{"formula": "HgAg2I4", "sg": "P-42m", "xc": "GFN1-xTB (tight binding)", "theoretical smallest direct gap [eV]": 3.243, "measured": "HgAg2I4 (I-4): band gap = 2.45 eV (nanostructure, diffuse reflectance)"}